Calculations on La4AsPBr4 (C2/m) with vdW-DF-cx yield a volume per atom of 31.5 Å³ per atom.
Calculations on RbScO2 (P4/nmm) with r2SCAN-L yield a volume per atom of 17.5 Å³ per atom. Experiment gives RbScO2 (P63/mmc) a volume of 14.63 Å³/atom (diffraction).
With PET-MAD-S 1.6 (machine-learned potential), we obtain for KLuSe2 (P-3m1) (+1% biaxial strain in the (10-10) plane) a volume per atom of 28.6 Å³ per atom.
Calculations on Rb2Li2SiO4 (C2/m) with DFT-PBEsol yield a volume per atom of 11.6 Å³ per atom.
Calculations on TaRu2Pt (C2/m) with DFT-PBEsol yield a volume per atom of 14.5 Å³ per atom.
Calculations on MgGeSb2O8 (C2/m) with vdW-DF2 yield a volume per atom of 13.5 Å³ per atom.
With r2SCAN-L, we obtain for PdAuIn2 (P-3m1) (-1.5% biaxial strain in the (0001) plane) a volume per atom of 21.5 Å³ per atom.
With DFT (r2SCAN), we obtain for Cu2Au2Ag (C2/c) (+1.5% biaxial strain in the (001) plane) a volume per atom of 15.4 Å³ per atom.
With DFT (LDA), we obtain for I (iodine) (P2/c) (-1% biaxial strain in the (001) plane) a volume per atom of 37.8 Å³ per atom. When unstrained I (Cmce) is measured, the volume is 42.63 Å³/atom (diffraction).
Calculations on ordered Mg0.75Hg0.25Te (Pm) with SevenNet-l3i5 (machine-learned potential) yield a volume per atom of 35.3 Å³ per atom.
With DFT (r2SCAN), we obtain for SiC (silicon carbide) (I2_12_12_1) a volume per atom of 11.0 Å³ per atom. When SiC (R3m) is measured, the volume is 10.34 Å³/atom (diffraction).
Calculations on ordered Ba0.5Ca0.5CuGa (P-3m1) with optB88-vdW yield a volume per atom of 23.3 Å³ per atom.